Calculated properties

Stillinger-Weber (force field) predicts that Zn2SeTe (P3m1) (+3% (0001) biaxial strain) (remark: without LO-TO splitting) has a top optical phonon of 301 cm⁻¹. GFN1-xTB (tight binding) predicts that Ge2Si (I-4m2) (remark: without LO-TO splitting) has a top optical phonon of 325 cm⁻¹. DFT (PBE) predicts that NbAlN2 (P-3m1) (+2.4% (0001) biaxial strain) (remark: without LO-TO splitting) has a top optical phonon of 653 cm⁻¹. PET-OMAD-S (machine-learned potential) predicts that Sc4YN5 (R-3m) (remark: without LO-TO splitting) has a top optical phonon of 644 cm⁻¹. CHGNet 0.3.0 (machine-learned potential) gives InCu3O2 (R-3m) (+1.2% (0001) biaxial strain) (remark: without LO-TO splitting) a top optical phonon of 503 cm⁻¹. DFT (PBEsol) gives niobium phosphide (P-6m2) (-2.25% equibiaxial strain in (10-10), other strain components zero) (remark: without LO-TO splitting) a top optical phonon of 400 cm⁻¹. Experiment gives unstrained NbP (I41md) a highest zone-centre phonon of 391 cm⁻¹ (single crystal, Raman at room temperature). PET-OMAD-S (machine-learned potential) gives Ir2Pt2GeSi3 (Pm) (remark: without LO-TO splitting) a top optical phonon of 415 cm⁻¹. SevenNet-l3i5+D3(BJ) (machine-learned potential) predicts that In4TeSeS2 (P3m1) (remark: without LO-TO splitting) has a top optical phonon of 274 cm⁻¹. PET-OMAD-S (machine-learned potential) gives Zn2STe (P-4m2) (-0.75% biaxial strain in the (110) plane) (remark: without LO-TO splitting) a top optical phonon of 268 cm⁻¹. MACE-MPA-0 (machine-learned potential) gives an atomically thin sheet of Pd5AlI2 (uniaxially strained in-plane by -1.5%, normal to a shortest lattice vector) (remark: without LO-TO splitting) a top optical phonon of 244 cm⁻¹. EAM (force field) gives Al2Cu (P-3m1) (+1.5% (11-20) biaxial strain) (remark: doubtful: it relaxed to a cell whose proportions differ from the given one's by over 8%; without LO-TO splitting) a top optical phonon of 266 cm⁻¹. DFT (PBE) predicts that HfSiO4 (I41/amd) (+1.2% uniaxial strain along [100]) (remark: without LO-TO splitting) has a top optical phonon of 973 cm⁻¹. As measured, unstrained HfSiO4 (I41/amd) has a highest zone-centre phonon of 1018 cm⁻¹ (Raman spectroscopy). DFT (PBEsol) predicts that SrTi2GeO6 (P4/mmm) (remark: without LO-TO splitting) has a top optical phonon of 775 cm⁻¹. DFT (r2SCAN) predicts that an atomically thin sheet of mercury(II) iodide (remark: without LO-TO splitting) has a top optical phonon of 134 cm⁻¹. PET-OMAD-S (machine-learned potential) gives ZrSiC2 (R3m) (remark: without LO-TO splitting) a top optical phonon of 756 cm⁻¹. PBEsol+D3(BJ)-ATM gives GeSiC2 (P-6m2) (+1% uniaxial strain parallel to [0001]) (remark: without LO-TO splitting) a top optical phonon of 937 cm⁻¹. EAM (force field) gives CuMg (Pm-3m) (remark: without LO-TO splitting) a top optical phonon of 260 cm⁻¹. SevenNet-l3i5 (machine-learned potential) gives SnZn3S4 (Cmmm) (remark: without LO-TO splitting) a top optical phonon of 257 cm⁻¹. PET-MAD-S 1.6 (machine-learned potential) gives TiSn3O8 (Immm) (-1.5% uniaxial strain along [100]) (remark: without LO-TO splitting) a top optical phonon of 773 cm⁻¹. PET-OMAD-S (machine-learned potential) gives B2AsN (P-4m2) (remark: without LO-TO splitting) a top optical phonon of 820 cm⁻¹. DFT-LDA gives KBiO2 (R-3m) (remark: without LO-TO splitting) a top optical phonon of 410 cm⁻¹. WC predicts that In2SbAs (P-4m2) (remark: without LO-TO splitting) has a top optical phonon of 203 cm⁻¹. DFT (r2SCAN) gives CuAu-ordered Ga2PAs (P-4m2) (remark: without LO-TO splitting) a top optical phonon of 350 cm⁻¹. PET-MAD-S 1.6 (machine-learned potential) predicts that SiTi (Fm-3m) (remark: without LO-TO splitting) has a top optical phonon of 422 cm⁻¹. DFT (r2SCAN) gives HgZnSTe (R3m) (remark: without LO-TO splitting) a top optical phonon of 294 cm⁻¹. DFT (PBEsol) predicts that Cd3ZnS3Se (R3m) (remark: without LO-TO splitting) has a top optical phonon of 287 cm⁻¹. SevenNet-l3i5 (machine-learned potential) gives V6AlIn (Pm-3) (remark: without LO-TO splitting) a top optical phonon of 333 cm⁻¹. DFT-LDA gives SnZnO2 (P4/nmm) (remark: without LO-TO splitting) a top optical phonon of 558 cm⁻¹. DFT-LDA predicts that hcp yttrium (P6_3/mmc) (+0.75% uniaxial strain parallel to [11-20]) (remark: without LO-TO splitting) has a top optical phonon of 154 cm⁻¹. DFT (PBEsol) predicts that Al3P2As (P3m1) (+1.5% uniaxial strain parallel to [0001]) (remark: without LO-TO splitting) has a top optical phonon of 426 cm⁻¹. rigid-ion Morse (force field) predicts that MgZnO2 (P3m1) (+1.5% equibiaxial strain in (0001), other strain components zero) (remark: without LO-TO splitting) has a top optical phonon of 613 cm⁻¹. WC gives gallium(III) arsenide (-1% uniaxial strain parallel to [001]) (remark: without LO-TO splitting) a top optical phonon of 268 cm⁻¹. When unstrained GaAs (F-43m) is measured, the highest zone-centre phonon is 269 cm⁻¹ (far-infrared ellipsometry).